DFT results

When C (P63/mmc) is measured, the volume is 8.82 Å³/atom (diffraction). LDA gives graphite (C) (P63/mmc) a volume of 8.6 Å³/atom.